{"formula": "TiGa2InP4", "sg": "#111", "xc": "DFT-HSE06", "maximum local spin moment [μB]": 0.847}
{"formula": "Sn2V2S7Se", "sg": "#156", "case": "under 1 GPa", "xc": "HISS", "maximum local spin moment [μB]": 1.808}
{"formula": "Au2U", "sg": "#65", "case": "+1% biaxial strain parallel to (001)", "xc": "DFT-PBEsol", "remark": "doubtful: the result may have an error that comes from the set-up or the analysis", "maximum local spin moment [μB]": 2.166, "measured": "unstrained Au2U (P6/mmm): ordered moment = 1 μB (for U, 2 K, magnetometry and neutron diffraction)"}
{"formula": "C10H24Cu2N4O8", "sg": "#2", "case": "under 4 GPa", "xc": "DFT (LDA)", "remark": "not the ground state", "maximum local spin moment [μB]": 0.000}